Simulation summary

| crystal | space group | system | method | remark | result | experiment |
|---|---|---|---|---|---|---|
| C14 TaCo2 | P63/mmc | +1% biaxial strain in the (0001) plane, other dimensions held | DFT-r2SCAN | - | density of states within about 0.4 eV of the Fermi level 1.368 states/eV per atom; energy relative to the unstrained cell 4.751 meV/atom; mean in-plane stress, positive in tension 6.112 GPa | - |
| Sr2SnRuO6 | C2/m | - | MACE-MPA-0 (machine-learned potential) | - | formation energy -2.11 eV/atom | - |
| ordered Cs0.5K0.5CaSb | P4mm | - | LDA+SOC | - | elastic Debye temperature 154.4 K | - |
| rhombohedral KO3I | R3m | - | DFT-r2SCAN | - | volume 17.6 Å³/atom | KO3I (P1): volume = 17.78 Å³/atom (diffraction) |
| La2CoPtC | P4/mmm | - | r2SCAN+rVV10 | - | density of states within about 0.2 eV of the Fermi level 0.483 states/eV per atom | - |
| Y4HfGe3O14 | R-3m | - | SevenNet-0+D3(BJ) (machine-learned potential) | - | lowest optical phonon at the zone centre (negative if imaginary) 32.39 cm⁻¹ | - |
| In2BiS | P4/mmm | - | PET-OMat-S (machine-learned potential) | - | formation energy -0.13 eV/atom | - |
| KGa6 | Pm-3m | - | DFT-HSE06 | without LO-TO splitting | highest zone-center phonon frequency 352 cm-1 | - |
| Ba4Pd4Li3CdZn4 | R3m | - | DFT-r2SCAN | - | formation energy -0.42 eV/atom | - |
| WAs | P4/nmm | on the lattice of WSi | DFT-r2SCAN | doubtful: differences from other cells or methods may come from unequal k-meshes, smearings or other settings | elastic constant C44 138.4 GPa | - |
| K2MgCoH6 | P-3m1 | at 7.5 GPa | DFT-PBEsol | - | volume 10.9 Å³/atom | - |
| C9H5N | P-1 | P = 0.5 GPa | rVV10 | doubtful: the cell isn't fully relaxed | hole mass (harmonic mean over directions) 2.622 m_e | - |
| MnFe | Cmmm | - | DFT-r2SCAN | - | density of states within about 0.2 eV of the Fermi level 0.717 states/eV per atom; spin polarisation near the Fermi level -51.80 %; largest spin moment on one atom 3.699 μB | - |
| InGaAlP3 | P3m1 | - | DFT-PBEsol | doubtful | mean electronic relative permittivity 10.07; long-wavelength refractive index (mean over directions) 3.174 | - |
| ZnB2GeO6 | R-3 | - | DFT-r2SCAN | - | density 4.843 g/cm³; mean distance to the nearest neighbour 1.505 Å; lattice constant a 4.594 Å; lattice constant c 14.39 Å; mean distance from the Zn site to its 6 nearest neighbours 2.127 Å | - |
| PbTiO3 | R3c | - | DSH | - | onset of strong absorption (10 per μm) 4.914 eV; reflectance at 589 nm 18.53 %; refractive index at 589 nm 2.512; extinction coefficient at 589 nm 0.000; refractive index at 193 nm 2.779; extinction coefficient at 193 nm 2.253 | PbTiO3 (P4mm): refractive index = 2.668 (ceramic, at 633 nm) |